Simulation summary

Sc<sub>6</sub>Nb<sub>2</sub>C<sub>5</sub> (#166) by r2SCAN+rVV10 => net magnetization 0.00 μB/atom
ZrSb (#63) by r2SCAN => current spin polarization (I<sub>maj</sub> − I<sub>min</sub>)/(I<sub>maj</sub> + I<sub>min</sub>) 4 %, minimum plasma frequency over all directions 1.91 eV, ω<sub>p</sub> (maximum over directions) 2.09 eV, bulk resistivity times mean free path, ρ<sub>0λ</sub> 32.1 10⁻¹⁶ Ω m², (ρλ)_min (best transport axis) 30.3 10⁻¹⁶ Ω m², worst-axis ρλ product 35.3 10⁻¹⁶ Ω m²
IBrCl<sub>2</sub> (#2) by rev-vdW-DF2 => calculated E<sub>gap</sub> 1.26 eV
Ho<sub>2</sub>CuSb<sub>4</sub> (#49) by r2SCAN+rVV10 => D<sub>calc</sub> 8.55 g/cm³, energy relative to the most stable decomposition products 17 meV/atom, DOS at E<sub>F</sub> 0.36 per eV per atom
Cs<sub>2</sub>SnF<sub>4</sub> (#63) by r2SCAN+rVV10 => formation energy per atom -2.79 eV/atom
Pd5InGe (P4/mmm), wavelength: 1550, thickness: 10 by r2SCAN => smallest eigenvalue of the plasma frequency tensor 5.19 eV, reflectivity R(λ = 1550 nm) 63 %, plasmonic quality factor −ε<sub>1</sub>/ε<sub>2</sub> at 1550 nm 0.12, L* value 84, a* value 0.00, b* component in CIE L*a*b* color space 3
LuRhO<sub>3</sub> perovskite by HSE06 => formation energy per atom -2.32 eV/atom [experiment: formation enthalpy = -1180 kJ/mol (at 298 K, by a solid-electrolyte electrochemical cell)]
1T-SnSe2 (P-3m1) by r2SCAN with spin-orbit coupling => E<sub>inv</sub> (r2SCAN, negative for inverted bands) 1.50 eV
LuVN<sub>2</sub> (#194) by r2SCAN => D<sub>calc</sub> 9.92 g/cm³, energy relative to the most stable decomposition products 210 meV/atom, cohesive energy per atom 6.15 eV/atom
K<sub>4</sub>CaZnSe<sub>4</sub> (#23) by r2SCAN with independent particles and HSE06's gap, at 589 nm => birefringence Δn at 589 nm for a photon energy below the direct gap 0.080, sub-direct-gap refractive index n(589 nm) 2.07
LuBN (Cmcm) by PBE => volume per atom 11.0 Å³ per atom
PbHgI4 (P1) by r2SCAN+rVV10, at 0 K, by one route => P<sub>s</sub> 12.6 μC cm⁻²
K2VF7 (Pmmn) by r2SCAN+rVV10 => net magnetization 0.00 μB/atom
rock-salt BaO (Fm-3m) by r2SCAN => D<sub>calc</sub> 5.98 g/cm³, energy relative to the most stable decomposition products -511 meV/atom, cohesive energy per atom 5.20 eV/atom [experiment: density = 5.992 g/cm³ (rock salt, 298 K, X-ray density), cohesive energy = 235 kcal/mol (rock salt)]
Mg2Ir3Al (P63/mmc) by r2SCAN => formation energy per atom -0.51 eV/atom
Ta<sub>2</sub>CSe<sub>2</sub> (#164) by r2SCAN+rVV10 => D<sub>calc</sub> 10.21 g/cm³, energy relative to the most stable decomposition products -68 meV/atom, cohesive energy per atom 6.83 eV/atom, DOS at E<sub>F</sub> 0.16 per eV per atom
cubic BaCl2 (Fm-3m) by r2SCAN (remark: without LO-TO splitting) => maximum zone-center phonon frequency (no LO-TO splitting) 164 cm^-1
LiAuF<sub>4</sub> (lithium tetrafluoroaurate) (#12) by HSE06 => calculated E<sub>gap</sub> 4.23 eV
Ba<sub>2</sub>Y<sub>6</sub>Mg<sub>7</sub> (#139) by r2SCAN => maximum magnetic moment on an individual atom 0.18 Bohr magnetons, J<sub>s</sub> 0.04 T, absolute DOS spin polarization at E<sub>F</sub> 1 %, energy gain of the FM state over the most stable alternative spin configuration 7.2 meV per magnetic atom
Th<sub>3</sub>SiC (#63) by r2SCAN => formation energy per atom -0.49 eV/atom
RbTlCl<sub>2</sub> (#225) by r2SCAN => ε<sub>∞</sub> 3.62
tetragonal bismuth oxyiodide (#129) by r2SCAN with spin-orbit coupling => r2SCAN spin splitting at the valence band maximum 0.000 meV, α<sub>R</sub> (VBM, r2SCAN) 0.00 eV Å, r²SCAN spin-splitting energy ΔE at the CBM 0.000 meV, r²SCAN conduction-band-edge Rashba constant 0.00 eV Å, r2SCAN VBM valley splitting 0.000 meV
Sn<sub>2</sub>Sb<sub>2</sub>Te<sub>5</sub> (#164) by r2SCAN+rVV10 => formation energy per atom -0.20 eV/atom
2H-NaTaS<sub>2</sub> by HSE06 => calculated E<sub>gap</sub> 1.04 eV